First-principles data

SiWO5 (space group Pm)
functional: PET-OMat-S (machine-learned potential)
mean atomic volume: 14.1 Å^3/atom

Hg2PBr (space group R3m)
functional: GGA-PBEsol
mean atomic volume: 29.2 Å^3/atom

monoclinic HgZnGaAs2 (space group P2/m, #10)
functional: GGA-PBE
mean atomic volume: 22.2 Å^3/atom

orthorhombic In4P3Sb (space group Amm2, #38), +1.2% uniaxial strain along [010]
functional: LDA
mean atomic volume: 27.1 Å^3/atom

trigonal Sn2SSe3 (space group P3m1, #156), at 3 GPa
functional: SevenNet-0+D3(BJ) (machine-learned potential)
mean atomic volume: 22.6 Å^3/atom

trigonal InGaP2 (space group P3m1, #156), -0.8% uniaxial strain along [0001]
functional: PET-OMat-S+D3(BJ) (machine-learned potential)
mean atomic volume: 22.7 Å^3/atom

hexagonal WMoS4 (space group P-6m2, #187), at 4.5 GPa
functional: r²SCAN+rVV10
mean atomic volume: 16.9 Å^3/atom

monoclinic SnSi2Ge3 (space group Cc, #9), -0.75% biaxial strain in the (001) plane
functional: GFN1-xTB (tight binding)
mean atomic volume: 24.2 Å^3/atom

cubic PO2 (space group Fm-3m, #225)
functional: GGA-PBEsol
mean atomic volume: 8.8 Å^3/atom

tetragonal NaBiGe2P4 (space group I-4, #82)
functional: GGA-PBE
mean atomic volume: 24.1 Å^3/atom

Pt2Mo-type VNi2 (space group Immm, #71), +0.75% biaxial strain in the (010) plane
functional: GGA-PBEsol
mean atomic volume: 11.0 Å^3/atom
measured: unstrained VNi2 (Immm): volume 11.57 Å³/atom (diffraction)

tetragonal Fe3Pt2Mn3 (space group P-4m2, #115)
functional: PET-OMat-S (machine-learned potential)
remark: not the ground state
mean atomic volume: 12.9 Å^3/atom